Formula, Symmetry, System, Method, Remark, Result, experimental value
Ca2Cu6Pt7AuO24, P-1, -, r²SCAN+U, the magnetic order is undecided, total magnetic moment per atom 0.12 Bohr magnetons per atom, -
SiB₃₁P₃₂, #160, -, r²SCAN+rVV10, -, ΔH_f -0.43 eV/atom, -
chalcopyrite CuBS₂, -, "(110) face, slab: large", the study of adsorption in HSE06+D4 (starting from r²SCAN's structures), -, CO adsorption energy (HSE06+D4) -0.69 eV, -
magnesium sulfate (MgSO₄), #63, -, r²SCAN0, -, ΔH_f -2.17 eV/atom, formation enthalpy = -1284.9 kJ/mol (298 K)
scandium oxide (Sc₂O₃), #167, -, "HSE06, of the electrons alone, at long wavelengths", -, optical refractive index 2.011; refractive index anisotropy (Δn) 0.058, Sc2O3 (Ia-3): refractive index = 1.88 (at 550 nm)
Cu₂SiF₆, #205, -, r²SCAN+U, -, crystal density 3.76 g/cm^3; E_compound − E_competing phases 111 meV atom⁻¹, -
RaS, Cmcm, -, DD-r²SCANH with spin-orbit coupling, -, energy by which the lowest direct gap exceeds the band gap with the DD-r2SCANH functional 0.00 eV, -
Y₂Co₃GaO₈, #2, -, DFT-r2SCAN, -, ΔH_f -2.27 eV/atom, -
LuCoB₄, #55, -, DFT-r2SCAN, -, volume 9.0 Å³ per atom, -
Ge3I4Br2, Fdd2, gap: HSE06, the Bethe-Salpeter equation (on r²SCAN's bands), -, BSE-calculated electron–hole binding energy of the lowest-lying spin-singlet exciton 0.231 eV; energy separation from S_1 to the first bright excitonic state 0.000 meV; E(first non-dark singlet) − E(S_1) 0.000 meV; first bright exciton's total oscillator strength 1.81 per nm³; lowest bright exciton oscillator strength for optimally polarised light 5.4 per nm³; exciton singlet–triplet splitting 242.5 meV, -
Na2TiO3, Cmc21, -, DFT-PBEsol, -, ΔH_f -2.45 eV/atom, Na2TiO3 (A): formation enthalpy = -1576.1 kJ/mol (298 K)
CdIn₂GeAs₄, #121, -, r²SCAN+rVV10, -, crystal density 5.59 g/cm^3; E_compound − E_competing phases 6 meV atom⁻¹; atomization energy per atom 3.11 eV/atom, -
W₂Al₃Si, #20, (131) face, DFT-r2SCAN, -, surface energy per unit area 2.15 J m-2, -
Zr₄Pt₁₃Au₃, #164, -, DFT-PBEsol, -, volume 16.1 Å³ per atom, -
SrLa₂Cu₂ZnTe₃Se₃, #8, -, an optimally tuned hybrid (PBE-based), -, tuned short-range Hartree–Fock exchange fraction 34.2 %; spread of the Wannier function used for tuning 3.09 Å², -
Sc2TeS2, Immm, -, r²SCAN+rVV10, -, ΔH_f -1.93 eV/atom, -
MgSb₂, #71, -, r²SCAN+rVV10, -, ΔH_f -0.13 eV/atom, -
BaAuSi, #194, -, DFT-r2SCAN, -, ΔH_f -0.66 eV/atom, -
VW, #221, (211) face, DFT-PBEsol, -, surface energy per unit area 3.52 J m-2, -
CuSi₂P₃, #44, (010) face, DFT-r2SCAN, -, surface energy per unit area 0.90 J m-2, -
Ba₂W₃S₈, #150, -, r²SCAN+rVV10, -, modulus of elasticity in shear 24 GPa; E-modulus 60 GPa, -
alpha-Fe2O3, R-3c, (0001) surface, DFT-r2SCAN, -, surface energy per unit area 1.33 J m-2, "Fe2O3 (haematite, R-3c): mean surface energy = 1.357 J/m² (surface free energy in vacuo)"
ZrTa₂O₇, #8, -, DFT-r2SCAN, -, total magnetic moment per atom 0.00 Bohr magnetons per atom, -
silver metasilicate (Ag₂SiO₃), #19, -, "the study of doping limits (r²SCAN, against HSE06's band edges)", -, "n-type pinning energy below the CBM 0.26 eV; lowest Fermi level attainable by p-type doping, referenced to the VBM -0.35 eV", -
Sc₄TeS₄, #87, -, DFT-r2SCAN, -, total magnetic moment per atom 0.00 Bohr magnetons per atom, -
TlLu₇Ge₄O₂₀, #1, -, DFT-r2SCAN, -, bulk modulus K 100 GPa, -
Cu3Nb2O8, P-1, -, DFT-r2SCAN, -, calculated band gap E_g 1.08 eV, "Cu3Nb2O8 (P-1): band gap = 2.5 eV (film, 145 nm, 295 K, UV-vis absorption edge)"
CsAlSe₂, #15, -, DFT-HSE06, -, calculated band gap E_g 3.77 eV, -
Si₃TeO₉, #176, -, DFT-r2SCAN, -, ΔH_f -2.33 eV/atom, -
Th₃Ir₃O₁₁, #201, -, DFT-r2SCAN, -, calculated band gap E_g 0.00 eV, -
Mg₂RhAgSb₂, #11, (001) face, RPBE, -, E_ads(H) from RPBE 0.02 eV, -
ReAlGe, #129, "(110) face, slab: large", RPBE, -, E_ads(Cl) from RPBE -1.22 eV; adsorption energy of OH calculated with the RPBE functional -0.48 eV; relative adsorption energy E_ad(Cl) − E_ad(OH) at the RPBE level -0.74 eV, -